## TaNbSn (I4mm), (100) surface, 5.3 Å film
hybrid DFT (HSE06) results
computed band gap: 0.00 eV

## Bi<sub>2</sub>InSbTe<sub>6</sub>, slab cut parallel to the (010) plane, about 10 Å thick (on the ordered crystal's own axes), with Sc for the outermost Sb
HISS results
computed band gap: 0.00 eV

## MnNi<sub>3</sub>SeTe<sub>3</sub> (R3m, rhombohedral)
DFT (LDA) results
computed band gap: 0.00 eV

## Bi<sub>2</sub>SbTe (11-20) surface (R-3m, rhombohedral), 11.5 Å film
DFT (PBEsol) results
computed band gap: 0.00 eV

## Ir8Ni3 (C2/m), (100) surface, 8.1 Å film
DFT (r2SCAN) results
computed band gap: 0.00 eV

## Mo5B2As (I4/mcm)
DFT (r2SCAN) results
computed band gap: 0.00 eV

## InLiMgO<sub>3</sub> (010) surface (Imm2, orthorhombic), 10.7 Å film
SCAN results
computed band gap: 2.86 eV

## BiCs<sub>2</sub>I<sub>6</sub>In (10-10) surface (R-3, rhombohedral), 10.2 Å film
DFT (r2SCAN) results
computed band gap: 1.20 eV

## CoFeMn<sub>3</sub>NiPd<sub>2</sub> (C2/m, monoclinic)
hybrid DFT (HSE06) results
computed band gap: 0.00 eV

## BiS<sub>2</sub>Sb<sub>3</sub>Te<sub>4</sub> (Pm, monoclinic)
HSEsol results
computed band gap: 0.52 eV

## triclinic GaTaOBr3Cl (P1)
r2SCAN+rVV10 results
computed band gap: 1.60 eV

## CuLa<sub>2</sub>NiPd (P2<sub>1</sub>/m, monoclinic)
HSEsol results
computed band gap: 0.00 eV

## VWAs8 (C2)
DFT (LDA) results
computed band gap: 0.00 eV

## Ag<sub>2</sub>AlPd<sub>4</sub> (P1, triclinic)
DFT (PBEsol) results
computed band gap: 0.00 eV

## AlMg<sub>3</sub>Pt<sub>2</sub>Y<sub>3</sub> (10-10) surface (P-62m, hexagonal), 6.4 Å film
hybrid DFT (HSE06) results
computed band gap: 0.00 eV

## GaIn<sub>2</sub>P<sub>2</sub>Sb (010) surface (Cm, monoclinic), 4.2 Å film
GW (G0W0 from PBEsol) results
computed band gap: 2.73 eV

## As<sub>3</sub>Mg<sub>2</sub>Nb (Cmc2<sub>1</sub>, orthorhombic)
DFT (r2SCAN) results
computed band gap: 0.00 eV

## AsP<sub>3</sub> (Pm, monoclinic), two-dimensional crystal, 3 layers
HSE12 results
computed band gap: 1.65 eV

## CoGe<sub>2</sub>Zr<sub>3</sub> (100) surface (Pnma, orthorhombic), 10.6 Å film
hybrid DFT (HSE06) results
computed band gap: 0.00 eV

## AuPSr (100) surface (I4<sub>1</sub>md, tetragonal), 10.7 Å film
hybrid DFT (HSE06) results
computed band gap: 0.00 eV

## ordered Cd<sub>0.25</sub>Zn<sub>0.75</sub>Se<sub>0.5</sub>Te<sub>0.5</sub> (R3m, rhombohedral)
hybrid DFT (HSE06) results
computed band gap: 1.46 eV

## Mo<sub>2</sub>N<sub>4</sub>RuTi (11-20) surface (P-3m1, trigonal), 7.1 Å film
DFT (r2SCAN) results
computed band gap: 0.00 eV

## CuNiO<sub>2</sub> (100) surface (C2/m, monoclinic), 12.1 Å film
HSE12s results
remark: doubtful
computed band gap: 4.19 eV
measured: CuNiO2 (phase not stated): band gap = 2.4 eV (sol-gel film on p-Si)

## Sc5GeTe5 (C2/m), (100) surface, 18.1 Å film
HISS results
computed band gap: 0.00 eV

## RuCoNiAl (I-4m2), (100) surface, 5.4 Å film
hybrid DFT (HSE06) results
computed band gap: 0.00 eV

## corundum-type In<sub>2</sub>O<sub>3</sub> (0001) surface (R-3c, rhombohedral), 7.3 Å film
GW (G0W0 from r2SCAN) results
computed band gap: 3.59 eV
measured: bulk In2O3 (corundum type, R-3c): band gap = 3.0 eV (approximate)

## Ni<sub>2</sub>Pd<sub>2</sub>Zn<sub>3</sub> (110) surface (R-3m, rhombohedral), 10.5 Å film
hybrid DFT (HSE06) results
computed band gap: 0.00 eV

## Hf<sub>2</sub>N (001) surface (Pnnm, orthorhombic), 6.4 Å film
hybrid DFT (HSE06) results
computed band gap: 0.00 eV

## NiRhY<sub>3</sub> (P2<sub>1</sub>/m, monoclinic)
HISS results
computed band gap: 0.00 eV

## rock-salt AgF (001) surface (Fm-3m, cubic), 4.9 Å film
rev-vdW-DF2 results
computed band gap: 0.23 eV
measured: bulk AgF (Fm-3m): band gap = 2.8 eV (4.8 K)

## Ba<sub>4</sub>I<sub>4</sub>Po (001) surface (C2/m, monoclinic), 10.4 Å film
hybrid DFT (HSE06) results
computed band gap: 0.00 eV

## Co<sub>3</sub>Fe<sub>5</sub>Pt<sub>2</sub> (P4/mmm, tetragonal)
DFT (PBEsol) results
computed band gap: 0.00 eV